With r2SCAN, we obtain for La3MgNi2 [P4/mmm] an elastic stiffness constant C11 of 82.3 GPa, an elastic stiffness constant C12 of 33.6 GPa, an elastic stiffness constant C13 of 38.8 GPa, an elastic stiffness constant C33 of 56.2 GPa, an elastic stiffness constant C44 of 11.6 GPa and an elastic stiffness constant C66 of 11.7 GPa.
With r2SCAN, we obtain for tetragonal CuRh2O4 an elastic stiffness constant C11 of 312 GPa, an elastic stiffness constant C12 of 167 GPa, an elastic stiffness constant C13 of 144 GPa, an elastic stiffness constant C33 of 168 GPa, an elastic stiffness constant C44 of 38.3 GPa and an elastic stiffness constant C66 of 55.4 GPa.
Calculations on Co7B3 [P63mc] with r2SCAN yield an elastic stiffness constant C11 of 392 GPa, an elastic stiffness constant C12 of 176 GPa, an elastic stiffness constant C13 of 189 GPa, an elastic stiffness constant C33 of 373 GPa and an elastic stiffness constant C44 of 125 GPa.
With r2SCAN, we obtain for Y2Cu3AgAl4 [P-4m2] an elastic stiffness constant C11 of 153 GPa, an elastic stiffness constant C12 of 57.8 GPa, an elastic stiffness constant C13 of 81.5 GPa, an elastic stiffness constant C33 of 139 GPa, an elastic stiffness constant C44 of 53.0 GPa and an elastic stiffness constant C66 of 46.6 GPa.
With r2SCAN, we obtain for LaGaN [Cmcm] an elastic stiffness constant C11 of 126 GPa, an elastic stiffness constant C12 of 46.0 GPa, an elastic stiffness constant C13 of 51.0 GPa, an elastic stiffness constant C22 of 272 GPa, an elastic stiffness constant C23 of 81.8 GPa and an elastic stiffness constant C33 of 209 GPa.
In experiments on MoSi2 (I4/mmm), the C11 is 410 GPa (C11b, single crystal, 0 K values), the C12 is 104.2 GPa, the C13 is 87.5 GPa (C11b, single crystal, 0 K values), the C33 is 514.5 GPa, the C44 is 207 GPa (C11b, single crystal, 0 K values) and the C66 is 193.6 GPa. With r2SCAN, we obtain for α-molybdenum disilicide [I4/mmm] an elastic stiffness constant C11 of 420 GPa, an elastic stiffness constant C12 of 115 GPa, an elastic stiffness constant C13 of 93.6 GPa, an elastic stiffness constant C33 of 541 GPa, an elastic stiffness constant C44 of 213 GPa and an elastic stiffness constant C66 of 204 GPa.
With r2SCAN, we obtain for Mg7Sn2Bi2 [Cmmm] an elastic stiffness constant C44 of 28.2 GPa, an elastic stiffness constant C55 of 13.6 GPa and an elastic stiffness constant C66 of 19.1 GPa.
With r²SCAN+U, we obtain for Cr2O(PO4) [C2/c] an elastic stiffness constant C11 of 339 GPa, an elastic stiffness constant C12 of 132 GPa, an elastic stiffness constant C13 of 115 GPa, an elastic stiffness constant C22 of 248 GPa, an elastic stiffness constant C23 of 105 GPa and an elastic stiffness constant C33 of 210 GPa.
With r2SCAN, we obtain for LaY2Co2 [C2/c] an elastic stiffness constant C46 of -8.5 GPa.
Calculations on Ta2Nb5 [C2/m] with r2SCAN yield an elastic stiffness constant C11 of 226 GPa, an elastic stiffness constant C12 of 170 GPa, an elastic stiffness constant C13 of 154 GPa, an elastic stiffness constant C22 of 233 GPa, an elastic stiffness constant C23 of 145 GPa and an elastic stiffness constant C33 of 250 GPa.
With r²SCAN+rVV10, we obtain for C34H28Cl4Cu2N2O8 [P-1] an elastic stiffness constant C24 of -3.2 GPa, an elastic stiffness constant C25 of -0.1 GPa, an elastic stiffness constant C26 of -0.3 GPa, an elastic stiffness constant C34 of 3.4 GPa, an elastic stiffness constant C35 of 0.7 GPa and an elastic stiffness constant C36 of 0.3 GPa.
With r2SCAN, we obtain for Ce2Mo2C3 [C2/m] an elastic stiffness constant C11 of 285 GPa, an elastic stiffness constant C12 of 117 GPa, an elastic stiffness constant C13 of 122 GPa, an elastic stiffness constant C22 of 225 GPa, an elastic stiffness constant C23 of 55.1 GPa and an elastic stiffness constant C33 of 252 GPa.
With r2SCAN, we obtain for Sc2Mg3Ru [P4/mmm] an elastic stiffness constant C11 of 149 GPa, an elastic stiffness constant C12 of 18.8 GPa, an elastic stiffness constant C13 of 44.5 GPa, an elastic stiffness constant C33 of 61.0 GPa, an elastic stiffness constant C44 of 53.3 GPa and an elastic stiffness constant C66 of 21.7 GPa.
With r2SCAN, we obtain for BaPdSn3 [I4mm] an elastic stiffness constant C11 of 94.1 GPa, an elastic stiffness constant C12 of 41.9 GPa, an elastic stiffness constant C13 of 46.9 GPa, an elastic stiffness constant C33 of 94.1 GPa, an elastic stiffness constant C44 of 29.9 GPa and an elastic stiffness constant C66 of 29.0 GPa.
Calculations on Ba3Zn2Al4 [C2/m] with r2SCAN yield an elastic stiffness constant C46 of -4.0 GPa.
With r2SCAN, we obtain for MoFeNi [C2/m] an elastic stiffness constant C46 of -36.4 GPa.